First-principles data

crystal; space group; system; theory; remark; result; lab value
Ga2Te3; I41md, #109; -; DFT-PBEsol; -; atomic volume 34 Å³/atom; -
CGe6Sn; P3m1, #156; +2.25% strain along [0001], no Poisson relaxation; DFT-PBEsol; -; lowest optical phonon frequency at Γ (imaginary shown as negative) 41.34 cm⁻¹; -
AlBa2O6V; Fm-3m, #225; -; PBE0-1/3; -; computed energy gap 4.1 eV; -
CdHg2Se5Zn2; R3m, #160; -; DFT-HSE06; -; computed energy gap 0.8 eV; -
MgO2Sr; I41/amd, #141; -; DFT-PBEsol; -; frequency of the highest optical mode at Γ in the computed cell 473.0 cm⁻¹; -
Ni4Pd; I4/m, #87; -; DFT-HSE06; doubtful: it relaxed to a cell whose proportions differ from the given one's by over 8%; "average DOS within approximately ±0.4 eV of the Fermi level 0.399 states/eV per atom; spin polarization P close to the Fermi level -44.05 %; maximum atom-resolved spin moment 0.956 μB"; -
MoO2; R3m, #160; -; r2SCAN+D3(BJ); -; atomic volume 11 Å³/atom; MoO2 (P21/c): volume = 10.83 Å³/atom (diffraction)
α-GeTe; -; pressurized to 1 GPa; DFT-r2SCAN; -; "lowest optical phonon frequency at Γ (imaginary shown as negative) 99.39 cm⁻¹; κL along the c axis at room temperature 2.568 W/mK"; GeTe (rhombohedral, R3m): thermal conductivity = 8 W/(m K) (300 K, total, p-type with high carrier concentration)
RbNaSn2Cl6; R3; on the lattice of KNaSn2Cl6; DFT-HSE06; -; computed energy gap 3.9 eV; -
K4Cu4SeS3; Imm2; -; DFT-PBEsol; -; effective mass of electrons 0.11 m_0; -
PdPtZr2; Cmmm, #65; -; vdW-DF-cx; -; computed energy gap 0.0 eV; -
CaMgTe2; P4/mmm, #123; -; DFT-r2SCAN; -; atomic volume 30 Å³/atom; -
O6SeTe; R-3, #148; SL with (m, n) = (1, 1); DFT-PBEsol; -; effective mass of electrons 0.43 m_0; -
BeTe; F-43m; +0.75% uniaxial strain along [001]; TM; -; "elastic strain energy 0.296 meV/atom; uniaxial stress (tension positive) 0.582 GPa"; -
Ba3SrNb2O9; P-3m1; -; DFT-r2SCAN; -; lowest optical phonon frequency at Γ (imaginary shown as negative) -88.69 cm⁻¹; -
beta-BW; -; -; DFT-HSE06; -; lowest optical phonon frequency at Γ (imaginary shown as negative) 159.6 cm⁻¹; -
Ca3F2Ge; Cmcm, #63; -; DFT-HSE06; -; Debye temperature derived from elastic moduli 357.1 K; -
AlPS4; I-4; +1% biaxial strain in the (001) plane; DFT-r2SCAN; -; "elastic strain energy 0.259 meV/atom; mean in-plane stress σ∥ (positive = tensile) 0.234 GPa"; -
Co2B; I4/mcm; +0.8% biaxial strain in the (001) plane; DFT-PBEsol; without LO-TO splitting; maximum zone-center phonon frequency (no LO-TO splitting) 513 cm⁻¹; -
Ga2O3; Pnnm, #58; -; DFT-PBEsol; -; lowest optical phonon frequency at Γ (imaginary shown as negative) -135.8 cm⁻¹; -
CsCl-type CoSi; -; (001) biaxial strain, ε = -1.5%; DFT-HSE06; -; computed energy gap 0.0 eV; -
Ag2Cs2S4Zr; C222, #21; -; DFT-r2SCAN; -; static k value 9; -
wurtzite AsGa; -; -; DFT-r2SCAN; without LO-TO splitting; maximum zone-center phonon frequency (no LO-TO splitting) 266 cm⁻¹; AsGa (P63mc): highest zone-centre phonon = 267 cm⁻¹ (nanostructure, Raman scattering at room temperature)
CGe3Si8; P3m1, #156; -; DFT-PBEsol; -; "elastic tensor component C33 209.2 GPa; elastic tensor component C44 53.94 GPa; Poisson's ratio (Voigt–Reuss–Hill average) 0.246; empirical-model Hv 8.518 GPa; longitudinal sound speed in the polycrystalline material 7.113 km s⁻¹; transverse wave speed cT in a polycrystalline solid 4.126 km s⁻¹"; -